DFT results

| Compound | Space group | Theory | Mean atomic volume [Å³ per atom] | measured |
|---|---|---|---|---|
| Mg3ScB8 | #69 | r2SCAN meta-GGA | 9.7 | - |
| ordered Ba2BiCd0.5Zn0.5O6 | #166 | r2SCAN+rVV10 | 14.6 | - |
| gallium selenate (Ga2(SeO4)3) | #148 | HSE06 hybrid DFT | 13.8 | - |
| CsLiBe2I4Cl2 | P1 | r2SCAN+rVV10 | 31.8 | - |
| Hg4AuPt3Sc4 | #99 | r2SCAN meta-GGA | 18.7 | - |
| Cu6SnTa6SiO22 | R-3 | r2SCAN+U | 11.3 | - |
| tin thiohypodiphosphate (Sn2P2S6) | #148 | HSE06+D3 | 22.9 | Sn2P2S6 (P21/c): volume 22.66 Å³/atom (diffraction) |
| ordered Cd0.5Zn0.5Sb | #19 | r2SCAN+rVV10 | 26.4 | - |
| VTl2O3 | #11 | r2SCAN+U | 19.3 | - |
| SnHgSe2 | #156 | r2SCAN+rVV10 | 28.3 | - |
| In2SbTe4 | #166 | rVV10 | 33.3 | - |
| AlCu2BSe4 | #82 | r2SCAN meta-GGA | 19.2 | - |